First-principles data

Tl3VO4 (space group #173)
functional: DFT (PBE)
net magnetic moment μ: 0.00 Bohr magnetons per atom

Rb9Cr2P4H5 (space group #12)
functional: r2SCAN+rVV10
formation energy per atom: -0.36 eV/atom

Cr3GeN (space group #113)
functional: r2SCAN meta-GGA
net magnetic moment μ: 0.00 Bohr magnetons per atom

Ba2EuTaO6 (space group #87)
functional: PBEsol with Hubbard-I f levels
calculated energy gap within Hubbard-I (either gapless or with a 4f level as a gap edge): 3.3 eV

BeB4 (space group #36)
functional: DFT (PBE)
average volume per atom: 6.7 Å³ per atom

RhSCl (space group P2/m)
functional: r2SCAN+rVV10
net magnetic moment μ: 0.00 Bohr magnetons per atom

BaCd2Sb2 (space group P-3m1)
functional: r2SCAN+rVV10
net magnetic moment μ: 0.00 Bohr magnetons per atom

YAB (YAl3(BO3)4) (space group #155)
functional: DFT (PBE)
ρ: 3.64 g/cc
ΔE vs. competing phases: 1 meV per atom
cohesion energy: 6.66 eV/atom
expt.: density = 3.7 g/cm³

TlThF5 (space group Amm2)
functional: HSE06 hybrid DFT
calculated E_g^dir: 5.28 eV
ρ: 6.82 g/cc
ΔE vs. competing phases: 134 meV per atom

Al2SnTe4 (space group #79)
functional: r2SCAN+rVV10
net magnetic moment μ: 0.00 Bohr magnetons per atom

Cs2PbCuF6 (space group #139)
functional: r2SCAN meta-GGA
average volume per atom: 18.4 Å³ per atom

AgBiS2 (space group #166)
functional: r2SCANh
average volume per atom: 22.3 Å³ per atom
expt.: AgBiS2 (P-3m1): volume = 22.79 Å³/atom (diffraction)

Li2MgSn (space group F-43m)
functional: HSE06 hybrid DFT
calculated E_gap: 0.08 eV

ZnAs (space group #61)
functional: r2SCAN meta-GGA
formation energy per atom: -0.20 eV/atom

LuOs3B2 (space group P6/mmm)
functional: r2SCAN meta-GGA
compression modulus: 280 GPa

CoSb2O6 (space group P42/mnm)
functional: r2SCAN meta-GGA
ρ: 6.53 g/cc
ΔE vs. competing phases: -66 meV per atom
cohesion energy: 4.50 eV/atom
electronic density of states at the Fermi level N(E_F): 0.01 per eV per atom

SrPr3IrP3 (space group R-3m)
functional: DFT (PBEsol)
ρ: 6.04 g/cc
electronic density of states at the Fermi level N(E_F): 0.39 per eV per atom

Hf2ZrO6 (space group #164)
functional: r2SCAN meta-GGA
formation energy per atom: -3.71 eV/atom

Na2Ni3RuO8 (space group #2)
functional: r2SCAN+U
highest magnetic moment on any atom: 1.47 Bohr magnetons
volume magnetization μ_0M: 0.00 T
energy of the lowest non-ferromagnetic order relative to the ferromagnetic state: -7 meV per magnetic atom

UON (space group #216)
functional: DFT (PBEsol)
average volume per atom: 12.2 Å³ per atom

ordered Sr0.5Ca0.5Al2O4 (space group #44)
functional: r2SCAN meta-GGA
average volume per atom: 12.7 Å³ per atom

B2 FeCo (space group Pm-3m), transition: Curie
functional: PBE linear response, Monte Carlo
T_C (linear response): 1879 K
expt.: Curie temperature = 1256 K

Mn2SeS (space group I-42d)
functional: r2SCAN+rVV10
formation energy per atom: -1.00 eV/atom

AlTi3N5 (space group #8)
functional: r2SCAN meta-GGA
formation energy per atom: -1.56 eV/atom

LaAcNiGaO6 (space group #8)
functional: r2SCAN+U
formation energy per atom: -2.73 eV/atom

zircon-type ThSiO4
functional: HSE06 hybrid DFT
calculated E_gap: 6.92 eV

TbMg9 (space group #166)
functional: DFT (PBE)
ρ: 2.65 g/cc
ΔE vs. competing phases: 19 meV per atom
electronic density of states at the Fermi level N(E_F): 0.49 per eV per atom

NaCl-type RhN
functional: r2SCAN meta-GGA
average volume per atom: 10.0 Å³ per atom

Li2SrP4O12 (space group #1)
functional: HSE06 hybrid DFT
calculated E_g^dir: 7.40 eV
ρ: 2.72 g/cc

BaZn2P2 (space group P-3m1)
functional: r2SCAN+rVV10
formation energy per atom: -0.80 eV/atom

Fr3InCl6 (space group #167)
functional: r2SCAN+rVV10
formation energy per atom: -2.00 eV/atom

TaFeB (space group P-62m)
functional: DFT (PBE)
formation energy per atom: -0.63 eV/atom